{"formula": "HfSiO4 (hafnium silicate)", "sg": "P-4m2, tetragonal", "xc": "SevenNet-l3i5 (machine-learned potential)", "remark": "without LO-TO splitting", "highest zone-center phonon [cm⁻¹]": 774, "expt.": "HfSiO4 (I41/amd): highest zone-centre phonon = 1018 cm⁻¹ (Raman spectroscopy)"}
{"formula": "S (sulfur)", "sg": "P3_221, trigonal", "case": "+1.5% biaxial strain parallel to (0001), zero out-of-plane strain", "xc": "PET-OMAD-S+D3(BJ) (machine-learned potential)", "remark": "without LO-TO splitting", "highest zone-center phonon [cm⁻¹]": 490, "expt.": "unstrained S (Fddd): highest zone-centre phonon = 477 cm⁻¹ (the highest of the modes with A_g symmetry, below 20 K, by vibrational spectroscopy)"}